## SrIr2Ge2 in I4/mmm
r2SCAN meta-GGA results
atomic volume: 19.0 Å3/atom

## AlCo4Fe in #156
r2SCAN meta-GGA results
atomic volume: 11.4 Å3/atom

## defect chalcopyrite magnesium gallium selenide
r²SCAN+rVV10 results
atomic volume: 25.1 Å3/atom

## AgTlCs2F6 in #225
r²SCAN+rVV10 results
atomic volume: 18.8 Å3/atom

## Ti3ZrN4 in #166
r2SCAN meta-GGA results
atomic volume: 10.1 Å3/atom

## diamond (carbon)
r2SCAN meta-GGA results
atomic volume: 5.6 Å3/atom
expt.: volume 5.67 Å³/atom (293 K, diffraction)

## FeCo3Ge in R3m
r2SCAN meta-GGA results
atomic volume: 11.5 Å3/atom

## In5Co4Fe in #123
r2SCAN meta-GGA results
atomic volume: 15.6 Å3/atom

## Y2SiSe in #141
r²SCAN+rVV10 results
atomic volume: 24.4 Å3/atom

## antimony monoiodide in #12
r²SCAN+rVV10 results
atomic volume: 38.3 Å3/atom

## Mg4TeS3 in Pm-3m
r2SCAN meta-GGA results
atomic volume: 20.0 Å3/atom

## Ni2HfB2 in #139
r2SCAN meta-GGA results
atomic volume: 10.1 Å3/atom